Calculated properties

| compound | symmetry | case | functional | volume per atom [Å^3/atom] | experiment |
|---|---|---|---|---|---|
| Cs₂PtC₂ | No. 164 | +4.5% uniaxial strain along [0001] | PET-OMat-S (machine-learned potential) | 31.3 | unstrained Cs2PtC2 (P-3m1): volume 28.71 Å³/atom (diffraction) |
| In₂AlN₃ | No. 186 | - | optB88-vdW | 14.1 | - |
| HfNbCN | R3m | -3% uniaxial strain along [1-100] | CHGNet 0.3.0 (machine-learned potential) | 11.6 | - |
| NbWTe4 | P-6m2 | +1% biaxial strain in the (0001) plane | rev-vdW-DF2 | 26.3 | - |
| Sn₃Sb₄ | No. 176 | - | PBE+D3(BJ) | 27.7 | - |
| MoTi | No. 221 | - | PET-OMAD-S (machine-learned potential) | 15.3 | - |
| tungsten diarsenide | No. 139 | - | PBE+D3(BJ) | 17.4 | - |
| wurtzite Si₀.₅Ge₀.₅ | No. 186 | - | DFT-PBE | 22.1 | - |